Simulation summary

HSE06@PBE predicts that a sheet of SnGeBi4Te8 (+1.5% uniaxial strain in its plane, at right angles to a shortest lattice vector) has a calculated E_g of 0.94 eV.
PBEsol predicts that Cr2CuS2Te2 (Cm) ((100) plane strained biaxially by -0.75%) has a lattice parameter a of 12.62 angstrom, a lattice constant b of 7.212 angstrom, a length of lattice vector c of 7.313 angstrom, a D_calc of 5.913 g/cm3, a mean nearest-neighbour distance of 2.349 angstrom and a min. Cu–1NN distance of 2.169 angstrom.
PBE gives ScSe (scandium monoselenide) (Fm-3m) (cell parameters taken from YSe) a mean nearest-neighbour distance of 2.885 angstrom and a ⟨d_NN⟩ (Sc site, 6-fold coordination) of 2.885 angstrom.
LDA gives GaAl4InN6 (P3m1) a calculated E_g of 1.54 eV.
PBEsol gives Pd3Ir2 (Immm) a mean atomic volume of 14.3 Å^3/atom.
PET-OMat-S (machine-learned potential) predicts that Sc3B5N8 (C2) has a lowest optical phonon frequency at Γ (imaginary shown as negative) of 107.8 cm⁻¹.
PBEsol gives SnSi3CGe3 (Cm) a min. Sn–1NN distance of 2.251 angstrom and a maximum first-shell Sn–neighbour separation r_max of 2.251 angstrom.
vdW-DF-cx gives ZnIn (Pmma) a density of states within about 0.2 eV of the Fermi energy of 0.392 states/eV per atom and a mean carrier speed at the Fermi energy of 11.74 10⁵ m/s.
revPBE predicts that ordered CoGe0.5Si0.5 (P21) (-1.5% strain along [001], no Poisson relaxation) has a density of states within about 0.4 eV of the Fermi energy of 0.423 states/eV per atom.
Experiment gives Nb5Ge3 (I4/mcm) a = 10.14, c = 5.15 Å (W5Si3 type, phase composition given as NbGe0.54) and a density of 8.55 g/cm³ (W5Si3 type, X-ray density). r2SCAN gives Nb5Ge3 (I4/mcm) a lattice parameter a of 6.683 angstrom, a length of lattice vector c of 12.02 angstrom, a D_calc of 8.444 g/cm3, a mean nearest-neighbour distance of 2.628 angstrom, a min. Nb–1NN distance of 2.603 angstrom and a maximum first-shell Nb–neighbour separation r_max of 3.212 angstrom.
PBEsol gives Sr2TiSnO6 (Fm-3m) (on the lattice of Sr2ZrSnO6) a mean nearest-neighbour distance of 2.186 angstrom and a ⟨d_NN⟩ (Ti site, 6-fold coordination) of 1.996 angstrom.
When Al3Zr3C5 (P63/mmc) is measured, the band gap is 0 eV (metallic, no gap). SCAN gives Al3Zr3C5 (P63/mmc) a calculated E_g of 0.00 eV.
PBEsol predicts that Mg4TiN4 (P-43m) has a harmonic average of the effective mass of holes over crystal directions of 1.202 m_e, an arithmetic mean of the Voigt and Reuss shear moduli of 79.30 GPa, a VRH Young's modulus of 198.7 GPa, a C11 of 251.0 GPa and a C12 of 75.63 GPa.
PBEsol predicts that Ir2CoRuSi8 (P2/m) has a density of states within about 0.4 eV of the Fermi energy of 0.436 states/eV per atom.
PBEsol predicts that SnZnBeGeP4 (I-4) (+1.5% [001]/[110] shear strain) has a conduction-band effective mass of 0.46 m_e.
revPBE gives V6SiAs (Pm-3) a density of states within about 0.2 eV of the Fermi energy of 1.050 states/eV per atom.
HSE06@PBE predicts that BiNaO2 (P4mm) (at a pressure of 5 GPa) has a calculated E_g of 1.58 eV.
PBE gives MoMnTaP3 (R3) a mean atomic volume of 14.3 Å^3/atom.
In the lab, Al3Mo (Cm) shows a volume of 15.11 Å³/atom (diffraction). PBE gives D022 Al3Mo a mean atomic volume of 15.2 Å^3/atom.
MACE-MPA-0+D3(BJ) (machine-learned potential) predicts that B20 RuGe ((001) plane strained biaxially by -1.5%) has a strain energy of 5.868 meV atom⁻¹ and a mean in-plane stress (negative in compression) of -4.505 GPa.
PBE gives In2Cu3Ag3 (Pm) a D_calc of 9.221 g/cm3, a mean nearest-neighbour distance of 2.740 angstrom, a lattice parameter a of 5.097 angstrom, a lattice constant b of 4.607 angstrom, a length of lattice vector c of 5.715 angstrom and a lattice angle β of the conventional cell of 93.25 °.
SevenNet-0 (machine-learned potential) gives GaRePt2 (Fm-3m) a lowest optical phonon frequency at Γ (imaginary shown as negative) of 28.45 cm⁻¹.
PBE gives ordered Hf0.75Zr0.25S2 (I-42m) a harmonic average of the effective mass of holes over crystal directions of 0.405 m_e.
r2SCAN predicts that NaPVO4 (C2/c) has a magnetization M of 0.00 μ_B/atom.